DFT results

Experiment gives undoped Lu2Si2O7 (C2/m) an optical gap of 7.15 eV (10 K, exciton peak in synchrotron VUV luminescence excitation). With HSE, we obtain for Ta substituting for Lu in Lu2Si2O7 [C2/m] (12.5% Ta) a calculated width of the largest electronic gap close to E_F of 4.418 eV, a calculated energy gap between occupied and unoccupied states of 1.759 eV, a M_tot per cell of 2 μB and a largest single-site spin moment (m_max) of 1.066 μB.
Calculations on a (100) slab of tetragonal CaLa2ThN4 [I4/mmm, No. 139] (10.2 Å thick film) with HSE yield a calculated direct gap E_g,dir of 1.947 eV.
With r²SCAN, we obtain for a (110) film of FeSi2 (ca. 8 Å thick, outermost iron exchanged for chromium) (remark: doubtful) a work function of 4.3 eV.
Calculations on trigonal TiSn4S7Se3 [P3m1, No. 156] with rev-vdW-DF2 yield a formation energy from the elements of -0.6 eV/atom.